Calculated properties

With Stillinger-Weber (force field), we obtain for Cd6Se3TeS2 [P2] a mean atomic volume of 26.6 Å³ per atom.
Calculations on ordered W0.5Mo0.5O3 [P2_1] (uniaxially strained by -1.5% along [010]) with PBE yield a mean atomic volume of 14.4 Å³ per atom.
Calculations on Ce3HfO8 [P4/mmm] (at 1.5 GPa) with PET-OMat-S (machine-learned potential) yield a mean atomic volume of 12.8 Å³ per atom.
With r2SCAN+D3(BJ), we obtain for ordered Ba0.5Sr0.5TiO3 [P4/mmm] (uniaxially strained by +0.5% along [001]) a mean atomic volume of 12.3 Å³ per atom.
Calculations on ErZn5 [P6/mmm] (uniaxially strained by -1% along [0001]) with PBE (remark: doubtful: the cells may be in different spin or electronic states, so their differences needn't come from the stated change) yield a mean atomic volume of 17.3 Å³ per atom. When unstrained ErZn5 (P6/mmm) is measured, the volume is 17.54 Å³/atom (diffraction).
Calculations on defect chalcopyrite CdGa2Se4 with PBE yield a mean atomic volume of 27.0 Å³ per atom. When CdGa2Se4 (I-4) is measured, the volume is 25.28 Å³/atom (diffraction).
Calculations on Pd2RuNiGe2 [P-6m2] with SevenNet-l3i5 (machine-learned potential) yield a mean atomic volume of 14.0 Å³ per atom.
Calculations on HfZr2NbO8 [R-3m] with PBEsol yield a mean atomic volume of 10.6 Å³ per atom.
With PBEsol, we obtain for LaSbFe2O6 [R32] a mean atomic volume of 11.0 Å³ per atom.
With PET-OMAD-S (machine-learned potential), we obtain for K3Cl2Br [I4/mmm] a mean atomic volume of 32.1 Å³ per atom.
With PW91, we obtain for hexagonal La2O3 [P-3m1] a mean atomic volume of 16.6 Å³ per atom. Measurements on La2O3 (Ia-3) find a volume of 18.62 Å³/atom (diffraction).
With PBE+D3, we obtain for RbNaHI [P4mm] (uniaxially strained by -1% along [001]) a mean atomic volume of 33.6 Å³ per atom.
Calculations on PbSiN2 [R3m] with PBE+D3(BJ) yield a mean atomic volume of 15.0 Å³ per atom.
Calculations on CdI2-type CoBr2 with r2SCAN+rVV10 yield a mean atomic volume of 24.4 Å³ per atom.
Calculations on O3-LiCoO2 with revPBE yield a mean atomic volume of 8.5 Å³ per atom. Experiment gives it a volume of 8.04 Å³/atom (298 K, diffraction).
With r2SCAN, we obtain for Nb2Se3 [P2_1/m] (-0.5% biaxial strain parallel to (001)) a mean atomic volume of 20.5 Å³ per atom. Experimentally, unstrained Nb2Se3 (P21/m) has a volume of 20.02 Å³/atom (diffraction).
With PET-MAD-S 1.6 (machine-learned potential), we obtain for ordered Sn0.25Si0.25Ge0.5 [P3m1] (uniaxially strained by +3.6% along [1-100]) a mean atomic volume of 25.6 Å³ per atom.
With PBE, we obtain for FeNiO2 [P3m1] a mean atomic volume of 9.6 Å³ per atom.
Calculations on WCr3O8 [Pm] (-1.5% biaxial strain parallel to (001)) with PBE yield a mean atomic volume of 11.1 Å³ per atom.
Calculations on Ag3Zn3Sn2 [Pm] (-0.5% biaxial strain parallel to (010)) with r2SCAN yield a mean atomic volume of 18.8 Å³ per atom.
Calculations on ordered In0.4Al0.6Sb0.4As0.6 [R3m] with PBEsol yield a mean atomic volume of 27.3 Å³ per atom.
With MACE-MPA-0 (machine-learned potential), we obtain for NbVN2 [P-6m2] a mean atomic volume of 9.9 Å³ per atom.
Calculations on In2Cr2O7 [R-3m] with PBE+U yield a mean atomic volume of 11.3 Å³ per atom.
With LDA, we obtain for hcp La [P63/mmc] (+3% biaxial strain in the (0001) plane) a mean atomic volume of 33.7 Å³ per atom. In experiments on unstrained La (Fm-3m), the volume is 37.03 Å³/atom (diffraction).